First-principles data

orthorhombic GaIn2P3 [Imm2], (010) surface plane, 18.2 Å film | HSE06@PBE | computed direct gap Eg,dir 1.818 eV
trigonal CrN2Ta [P3m1] | HSE06 | computed band gap Eg 0.00 eV
monoclinic AlIn3N6Sc2 [C2/m] | PET-OMAD-S (machine-learned potential) | arithmetic mean of the Voigt and Reuss shear moduli 106.0 GPa | modulus of elasticity (Hill average) 268.1 GPa | ν_VRH 0.265 | polycrystalline longitudinal sound velocity 7.077 km/s | transverse elastic wave velocity in the polycrystal 4.004 km/s | θD^el 588.8 K
rhombohedral N2Zr3 [R-3c] | GGA-PBEsol | computed band gap Eg 0.00 eV
cubic AsNa3S4 [I-43m], As-site Ge, 1 in 4 | GGA-PBEsol | substitutional energy 0.09 eV
zinc-blende CdSe [F-43m] | PBE+D3(BJ) | mean atomic volume 29.0 Å³/atom; vs lab value: CdSe (P63mc): volume 28.05 Å³/atom (diffraction)
ordered In0.5Ga0.5S, nanosheet | GGA-PBE | E_vac − E_VBM 6.33 eV
α-F2Pb [Pnma], (010) surface plane, 7.7 Å film | PBE0@PBE | computed band gap Eg 6.47 eV; vs lab value: bulk F2Pb (phase not stated): band gap 5.8 eV (300 K)
cubic OZn [F-43m], (110) surface plane, 6.4 Å film | PBEsol+D3 | E_vac − E_VBM 5.89 eV; vs lab value: OZn (P63mc): ionisation energy 7.82 eV (photoemission threshold)
triclinic Al4Li9 [P-1], (110) surface plane, 13.0 Å film | PET-OMAD-S (machine-learned potential) | surface energy 0.94 J/m²
monoclinic ordered NaAl0.5Ga0.5Si2O6 [C2] | MACE-MPA-0 (machine-learned potential) | arithmetic mean of the Voigt and Reuss shear moduli 71.05 GPa | modulus of elasticity (Hill average) 177.4 GPa | highest zone-center phonon frequency of the computed cell 1027 cm⁻¹ | NaAlSi2O6–NaGaSi2O6 mixing energy (C2/c endmembers as reference) 0.492 meV atom⁻¹ | ν_VRH 0.248 | polycrystalline longitudinal sound velocity 7.820 km/s
cubic ordered K0.5Li0.5Ta0.5Nb0.5O3 [F-43m] | GGA-PBE | electron effective mass 0.41 m₀
hexagonal close-packed Zn | r²SCAN | DOS within ~0.4 eV of EF 0.173 states/eV per atom
MgCoO2 [Pmn21], (100) surface, 9.8 Å film | GGA-PBE (remark: not the ground state) | net magnetic moment μ 0.75 μ_B/atom
monoclinic ordered Ba0.5Sr0.5TiO3 [Cm], O-site N (site 4 of 4), 16.7% N | GGA-PBE (remark: doubtful) | highest spin magnetic moment among all atomic sites 0.532 μB
Mo [Im-3m] | vdW-DF-cx | DOS within ~0.4 eV of EF 0.668 states/eV per atom
orthorhombic HfN3Zr2 [Immm], (010) surface plane, 9.1 Å film | r²SCAN (remark: doubtful: it includes the strain energy of another functional's geometry) | surface energy 1.63 J/m²
Cs2PtH6 [Fm-3m], Cr substituting for Pt, 1 in 4 | PET-OMat-S (machine-learned potential) | substitutional energy 2.93 eV
trigonal ordered WS1.25Se0.75 [P3m1], neutral missing S atom (site 1 of 5), 36-atom cell | PBE+D3(BJ) | computed largest Eg near the Fermi energy 0.482 eV | computed HOMO-LUMO energy gap ΔEHL 0.482 eV
orthorhombic ordered Mg0.5Cd0.25Zn0.25O [Amm2], (010) surface plane, 16.0 Å film | HSE06@PBE | E_vac − E_CBM 4.52 eV
ordered Sb2Se1.5S1.5, nanosheet | GGA-PBEsol (remark: doubtful: the cell and its end members may not have kept one structure) | ΔE_mix vs. isostructural 2D Sb2S3 and 2D Sb2Se3 6.666 meV atom⁻¹
monoclinic ordered MgScAl0.5Ga0.5O4 [Pm] | GGA-PBEsol | E_f -3.00 eV/atom
tetragonal Al2NiPt [I4/mmm], (100) surface plane, 4.1 Å film | GGA-PBEsol | surface energy 1.66 J/m²
tetragonal GeIrPd [P4/nmm], Pd-site In, 1 in 8 | optB86b-vdW | DOS within ~0.4 eV of EF 0.515 states/eV per atom
orthorhombic ordered W0.5Mo0.5O3 [Amm2], nanosheet, 1 layer | LAK (remark: doubtful) | E_vac − E_CBM 7.87 eV
rock-salt NbC [Fm-3m], N substituting for C, 12.5% N | GGA-PBE | DOS within ~0.4 eV of EF 0.339 states/eV per atom
orthorhombic Ge2LaTi [Cmcm], (001) surface plane, 10.4 Å film | GGA-PBEsol | electron work function 3.54 eV
ZrSn3O8 [I-42m] | GGA-PBE | computed band gap Eg 1.67 eV
anatase HfO2 [I41/amd] | r²SCAN (remark: doubtful: it includes the strain energy of another functional's geometry) | E_f -3.90 eV/atom; vs lab value: HfO2 (phase not stated): formation enthalpy -271.5 kcal/mol (298 K)
rock-salt CHf [Fm-3m], (001) surface plane, 9.2 Å film | GGA-PBEsol | DOS within ~0.2 eV of EF 0.162 states/eV per atom
monoclinic ordered In0.75Ga0.25As0.25P0.75 [Pm] | GGA-PBEsol | mean interatomic distance between phosphorus and its 4 nearest neighbouring atoms 2.510 Å | mean interatomic distance between arsenic and its 4 nearest neighbouring atoms 2.561 Å
cubic AuBi2 [Fm-3m], (111) surface plane, 16.4 Å film | r2SCAN+D4 (remark: doubtful) | DOS within ~0.2 eV of EF 0.456 states/eV per atom